Experimentally, AgCuS (Cmcm) has a volume of 18.00 Å³/atom (diffraction).
Q: What does MACE-MPA-0 (machine-learned potential) give for orthorhombic AgCuS (copper silver sulfide) (Cmcm, #63) (remark: doubtful: it relaxed to a cell whose proportions differ from the given one's by over 8%)?
A: The volume is 20 Å³ per atom.

Q: What does PET-OMAD-S (machine-learned potential) give for trigonal ordered Hf₁.₅Ti₀.₅SiC₃ (P31m, #157)?
A: The volume is 13 Å³ per atom.

Q: What does CHGNet 0.3.0+D3(BJ) (machine-learned potential) give for monoclinic ordered In₀.₅Ga₀.₅Se (Pm, #6)?
A: The volume is 26 Å³ per atom.

Task: estimate the PBEsol result for trigonal GaIn₅N₆ (P31m, #157).
Answer: volume 15 Å³ per atom

Q: What does r2SCAN+D3(BJ) give for SiSSe (P3m1)?
A: The volume is 20 Å³ per atom.

Task: estimate the PET-OMat-S (machine-learned potential) result for tetragonal CuCo₂ (I4/mmm, #139).
Answer: volume 11 Å³ per atom

Task: estimate the PET-OMAD-S (machine-learned potential) result for orthorhombic V₂NbSi₆ (C222, #21).
Answer: volume 13 Å³ per atom

In the lab, Te (P3121) shows a volume of 33.99 Å³/atom (diffraction).
Task: estimate the PBEsol result for trigonal Te (P3121).
Answer: volume 32 Å³ per atom

Task: estimate the PBE result for trigonal AlB₅P₅N (P31m, #157).
Answer: volume 12 Å³ per atom

Q: What does r2SCAN give for rhombohedral Cu₃InO₂ (R3̄m, #166)?
A: The volume is 16 Å³ per atom.

Task: estimate the PBE result for rhombohedral PdCo (R3̄m, #166).
Answer: volume 13 Å³ per atom

Measurements on AgCa (Cmcm) find a volume of 27.22 Å³/atom (diffraction).
Q: What does r2SCAN give for rhombohedral AgCa (R3̄m, #166)?
A: The volume is 25 Å³ per atom.

Task: estimate the MACE-MPA-0 (machine-learned potential) result for CeNi2Ge2 (I4/mmm).
Answer: volume 17 Å³ per atom

Q: What does PBE+D3(BJ) give for AgGaOSe (R3m)?
A: The volume is 17 Å³ per atom.

Q: What does r2SCAN give for hexagonal GaPtY (P6̄2m, #189)?
A: The volume is 20 Å³ per atom.

Q: What does PBE give for rhombohedral PbCdSSe (R3m, #160)?
A: The volume is 25 Å³ per atom.

Task: estimate the PBE result for CrB-type yttrium monosilicide.
Answer: volume 22 Å³ per atom

Task: estimate the SevenNet-0 (machine-learned potential) result for monoclinic ScYN₂ (C2/m, #12).
Answer: volume 13 Å³ per atom

When CdTeMoO6 (P-421m) is measured, the volume is 14.05 Å³/atom (diffraction).
Task: estimate the rev-vdW-DF2 result for tetragonal CdTeMoO₆ (P4̄2₁m, #113).
Answer: volume 14 Å³ per atom

Q: What does LDA give for orthorhombic HgCd₂STe₂ (Imm2, #44)?
A: The volume is 30 Å³ per atom.

Q: What does r2SCAN give for InGaTeSe (Ima2)?
A: The volume is 29 Å³ per atom.

Q: What does PBE give for triclinic In₅AlP₂As₃Sb (P1, #1)?
A: The volume is 28 Å³ per atom.

Measurements on TaGe2 (P6222) find a volume of 15.79 Å³/atom (diffraction).
Q: What does r2SCAN give for TaGe2 (P6222)?
A: The volume is 16 Å³ per atom.

Q: What does SevenNet-l3i5 (machine-learned potential) give for cubic Al₄Ag₃CuSc₈ (Pm3̄m, #221)?
A: The volume is 20 Å³ per atom.